First-principles data

When Ca<sub>2</sub>CoPt<sub>3</sub> (C2/m) is calculated with PBEsol+SOC, the net magnetization is 0.00 μB per atom.
When C4H5N3O2 (P1) (-2% uniaxial strain along [010]) is calculated with HSE06+D3, the theoretical band gap E<sub>g</sub> is 3.35 eV.
We ran GLLB-SC on chalcopyrite CuGaS<sub>2</sub> (-3% uniaxial strain along [110], other dimensions held) and found that its orientationally averaged effective hole mass (harmonic average) is 0.467 m0. In experiments on unstrained CuGaS2 (I-42d), the hole mass is 0.69 m_e (single crystal, Hall-effect analysis).
When Ti<sub>4</sub>FePd<sub>3</sub> (P4/mmm) is calculated with EAM (force field), the cell volume per atom is 16.0 A^3/atom.
When Mg3Al2P4 (C2/c) is calculated with r2SCAN, the density is 2.336 g/cm^3, the mean distance to the closest neighbouring atom is 2.432 Å, the unit cell dimension a is 12.28 Å, the b lattice parameter is 8.521 Å, the c is 6.815 Å and the angle between the a and c axes of the conventional cell is 90.74 °.
We ran HSE06 on Ba3SrMg2Si4O14 (Cm) (+2% uniaxial strain along [010]) and found that its maximum first-shell Ba–neighbour separation r<sub>max</sub> is 2.961 Å and its mean transverse strain ε<sub>trans</sub> is -0.536 %.
We ran LDA on AgSb (Cmcm) and found that its cell volume per atom is 21.5 A^3/atom.
We ran HISS on MoZrW<sub>2</sub>C<sub>4</sub> (P2/m) and found that its theoretical band gap E<sub>g</sub> is 0.00 eV.
When Pb5MgSe3Te3 (P3m1) (-1.5% biaxial strain in the (11-20) plane) is calculated with HSE06, the theoretical band gap E<sub>g</sub> is 0.75 eV.
We ran PBEsol on RbKNaBi (P63mc) and found that its bulk modulus K is 13 GPa.
We ran rVV10 on C6Br4O6Ru2 (C2/m) (at 2 GPa) and found that its theoretical direct band gap is 2.056 eV.
We ran PET-OMat-S (machine-learned potential) on Cu<sub>3</sub>HgZn (C2/c) (remark: without LO-TO splitting) and found that its highest Γ-point phonon frequency is 197 cm^-1.
When NaLuTe2 (P63/mmc) is calculated with MACE-MPA-0 (machine-learned potential), the formation energy per atom is -1.29 eV atom⁻¹.
When Ag2SbGaTe4 (C2) is calculated with HSE06 (remark: doubtful), the orientationally averaged effective hole mass (harmonic average) is 0.510 m0.
We ran PBEsol on Zn<sub>4</sub>Ag<sub>3</sub> (I4/mmm) and found that its N(E) within ~0.2 eV of E<sub>F</sub> is 0.224 states/eV per atom.
We ran HSE06 on La<sub>3</sub>Au<sub>3</sub>Bi<sub>4</sub> (I-43d) (at 0.5 GPa) and found that its unit cell dimension a is 10.33 Å, its density is 11.10 g/cm^3, its mean distance to the closest neighbouring atom is 2.983 Å, its min. Au–1NN distance is 2.905 Å, its maximum first-shell Au–neighbour separation r<sub>max</sub> is 3.164 Å and its relative volume change is -0.639 %.